Computed values

formula & space group & case & theory & remark & result & lab value \\
\hline
Pt3In4 & Cmmm & - & WC & doubtful: it includes the strain energy of another functional's geometry & enthalpy of formation -0.43 eV/atom & - \\
FeNiF6 & R-3 & - & HSE06 hybrid DFT & - & max. atomic spin moment ms 4.281 μB & - \\
W2Ru2GeSi7 & P4mm & - & DFT (PBEsol) & - & enthalpy of formation -0.34 eV/atom & - \\
RuIn3 & P4_2/mnm & - & r2SCAN meta-GGA & - & lowest q = 0 optical phonon frequency ν_opt (minus sign if imaginary) 48.38 cm⁻¹; lattice thermal conductivity (κxx + κyy + κzz)/3 at 300 K 3.974 W/(m·K); κ_lat ⊥ c at 300 K 4.204 W/(m·K); lattice thermal conductivity parallel to c (300 K) 3.514 W/(m·K); directionally averaged lattice thermal conductivity at 300 K without isotope scattering 3.987 W/(m·K) & thermal conductivity 5.5 W/(m K) (300 K, less the electrons' part, lattice part), thermal conductivity 2 W/(m K) (polycrystal, 290 K, steady state) \\
Sr3SSe2 & P-3m1 & external pressure of 2 GPa & r2SCAN meta-GGA & - & lowest q = 0 optical phonon frequency ν_opt (minus sign if imaginary) 85.79 cm⁻¹; relative permittivity εr (electronic contribution, averaged over directions) 4.638; directionally averaged long-wavelength refractive index 2.154; optical anisotropy Δn (ne − no) -0.002 & - \\
Ti2AuAgAl2 & P-6m2 & - & PET-OMAD-S (machine-learned potential) & - & bulk modulus B0 125 GPa & - \\
Ir4Ga3Ge & P4/mmm & - & SevenNet-l3i5 (machine-learned potential) & - & volume 14.5 Å3/atom & - \\
CsRbIBr & Imm2 & - & TASK & - & calculated energy band gap 6.78 eV & - \\
BaAu2AlGe & F222 & - & HSE12s & - & volume 23.2 Å3/atom & - \\
Zn2Ge & Fm-3m & - & HSE06 hybrid DFT & - & lowest q = 0 optical phonon frequency ν_opt (minus sign if imaginary) 131.6 cm⁻¹ & - \\
Ta2Si & I4/mcm & +2.4% biaxial strain in the (110) plane & DFT (PBEsol) & - & lowest q = 0 optical phonon frequency ν_opt (minus sign if imaginary) 93.35 cm⁻¹ & - \\
PbTa2O6 & P4/mmm & +1.5% uniaxial strain along [001] & SevenNet-l3i5+D3(BJ) (machine-learned potential) & - & E(ε) − E(0) 2.694 meV/atom; uniaxial tensile stress (negative in compression) 3.942 GPa & - \\
PtPO2F6 & Cmmm & - & r2SCAN+D3(BJ) & - & total magnetic moment per atom 0.10 μB per atom & - \\
CuAu-type InCuTe2 & - & - & SevenNet-l3i5 (machine-learned potential) & - & volume 31.3 Å3/atom & InCuTe2 (I-42d): volume 29.33 Å³/atom (diffraction) \\
InBi3Sb4O12 & P1 & - & r2SCAN+D4 & doubtful: it includes the strain energy of another functional's geometry & ΔE_mix vs. Pna21 BiSbO3 and Pna21 InSbO3 13.14 meV/atom & - \\
Ga3AlAs2Sb2 & Cmm2 & - & DFT (PBEsol) & - & bulk modulus B0 59 GPa & - \\